First-principles data

Formula & Symmetry & Case & experiment & Functional & Remark & Theoretical energy gap [eV] \\
\hline
CsRbSe & F-43m & - & - & DD-RSH-CAM & - & 3.69 \\
In$_{6}$P$_{5}$As & P-4m2 & - & - & B3PW91 & - & 1.45 \\
CsSnBr$_{3}$ & I4/mcm & - & - & hybrid DFT (HSE06) & - & 1.16 \\
IO2F & Cc & +1% biaxial strain in the (010) plane & - & HSE06+D3(BJ) & doubtful: it relaxed to a cell whose proportions differ from the given one's by over 8% & 4.45 \\
LaAg4Zn & Cmmm & - & - & hybrid DFT (HSE06) & - & 0.00 \\
LiO & P4$_{2}$/mmc & using the AgO cell parameters & unstrained LiO (P63/mmc): optical gap 3.0 eV (powder, 295 K, UV/Vis diffuse reflectance) & hybrid DFT (HSE06) & - & 0.00 \\
BaTiAs$_{2}$O$_{8}$ & P-3m1 & - & - & hybrid DFT (HSE06) & - & 4.18 \\
Pb$_{2}$CdS$_{2}$Se & P-3m1 & pressurized to 1 GPa & - & HSE12s & - & 1.09 \\
wurtzite ZnS & P6$_{3}$mc & - & band gap 3.91 eV (2H, 2 K, gap at Gamma) & GW (G0W0 from PBE) & - & 3.41 \\
ZnTe & F-43m & -0.8% uniaxial strain along [111] & unstrained ZnTe (cubic, F-43m): band gap 2.26 eV (300 K) & hybrid DFT (HSE06) & - & 2.22 \\
Mg$_{4}$SiGeO$_{8}$ & F-43m & - & - & DD-r2SCANH & - & 7.96 \\
CaTaN$_{2}$ & R-3m & - & - & hybrid DFT (HSE06) & - & 0.00 \\
HgSe & Cmc21 & - & HgSe (F-43m): band gap 0.0 eV (zero-gap material) & vdW-DF3-opt1 & - & 0.00 \\
BaMgB2O5 & C2 & +0.5% biaxial strain in the (100) plane & - & hybrid DFT (HSE06) & - & 6.08 \\
HgGaAlTe$_{2}$Se$_{2}$ & C2 & - & - & HISS & - & 2.12 \\
Al4PAs3 & P-4m2 & +1% biaxial strain in the (001) plane & - & hybrid DFT (HSE06) & - & 2.02 \\